First-principles data

At the r²SCAN level, RbBe2(BO3)F2 (R32) shows a volume of 12 Å³/atom. In the lab, it shows a volume of 12.53 Å³/atom (293 K, diffraction). At the r2SCAN+rVV10 level, TeSe (#1) shows an E_form of 0.0 eV/atom.